compound  space group  case  method  remark  bulk modulus B_0 [GPa]  lab value
AgCu3I4  P-43m, #215  -  DFT (PBE)  -  35  -
L10 CdPt  -  -  DFT (PBEsol)  -  170  -
rock-salt KF  -  at 15 gigapascals  PET-OMAD-S (machine-learned potential)  -  97  KF (Fm-3m) at ambient pressure: bulk modulus 34.2 GPa (4.2 K)
TiMgSe3  R-3, #148  -  PET-OMAD-S (machine-learned potential)  -  62  -
orthorhombic SiS2  Ibam, #72  +1.2% uniaxial deformation along [100]  PBE+D3(BJ)  -  17  -
rock-salt MgS  Fm-3m, #225  -  DFT (PBEsol)  -  79  bulk modulus 78.9 GPa (powder, high-pressure equation of state)
Al3Cu  R-3m, #166  -  PET-OMAD-S (machine-learned potential)  -  85  -
Al2InAs2Sb  I-4m2, #119  -  PET-OMAD-S (machine-learned potential)  -  57  -
ZrTaGe2  P4/mmm  -  r2SCAN meta-GGA  -  138  -
Rh6TiTa  Fm-3m, #225  -  PET-OMAD-S (machine-learned potential)  -  255  -
Zn2MgS2Se  I-4m2, #119  -  PET-OMat-S (machine-learned potential)  -  59  -
ordered In0.5Al0.5N  P3m1, #156  -  DFT (PBEsol)  -  162  -
Ru  -  at 9 gigapascals  PET-OMAD-S (machine-learned potential)  -  362  Ru (hcp, P63/mmc) at ambient pressure: bulk modulus 320.8 GPa
D022 TaNi3  I4/mmm  -  DFT (PBEsol)  -  245  -
TiRhCuAl  P4mm  -  MACE-MPA-0 (machine-learned potential)  -  153  -
Ru4TiSc3  Im-3m, #229  -  DFT (PBEsol)  -  175  -
NaCl-type LiH  -  at 5 gigapascals  DFT (PBEsol)  -  54  LiH (Fm-3m) at ambient pressure: bulk modulus 35.3 GPa (polycrystal, 298 K, isothermal, 6Li isotope, Born-Mayer fit, static compression)
half-Heusler NiLuSb  F-43m, #216  -  DFT (PBEsol)  -  107  -
GaAs  -  biaxially strained by -2% in the (001) plane  DFT (PBEsol)  -  77  unstrained GaAs (F-43m): bulk modulus 75.5 GPa (300 K, adiabatic)
rock-salt ScN  Fm-3m  at 1.5 GPa  DFT (PBEsol)  -  220  ScN (Fm-3m): bulk modulus 221 GPa (powder, synchrotron XRD in a diamond anvil cell to 53.9 GPa)
rock-salt BaO  Fm-3m  at 1.5 GPa  PET-OMAD-S (machine-learned potential)  -  78  BaO (halite, Fm-3m) at ambient pressure: bulk modulus 66.2 GPa (298 K, isothermal, K' fixed at 5.7)
hcp Mg  -  -  r2SCAN meta-GGA  -  40  bulk modulus 35.6 GPa (hcp, 298 K, annealed)
TiMoC  I-4m2  -  PET-OMAD-S (machine-learned potential)  -  181  -
InYN2  R-3m, #166  -  PET-OMat-S+D3(BJ) (machine-learned potential)  -  163  -
InN  -  biaxially strained by +4.5% in the (0001) plane  DFT (PBEsol)  -  102  unstrained InN (wurtzite, P63mc): bulk modulus 139 GPa (from measured elastic constants)
NiCoW2  Pmmm, #47  -  DFT (PBEsol)  -  296  -
GaYN2  P-4m2, #115  -  DFT (PBEsol)  -  138  -
CdCl2  Pnnm, #58  using the CaCl2 cell parameters  DFT (PBEsol)  doubtful: a control may not isolate what it is meant to, or may not be quite as described  17  -
ZnSiN2  R-3m, #166  -  DFT (PBEsol)  -  253  -
K4Li4TeS3  I4mm  -  DFT (PBEsol)  -  26  -
ordered Sc0.25Ga0.5Al0.25N  P-4m2, #115  -  DFT (PBEsol)  -  177  -
ZnBa  Pm-3m, #221  -  DFT (PBEsol)  -  25  -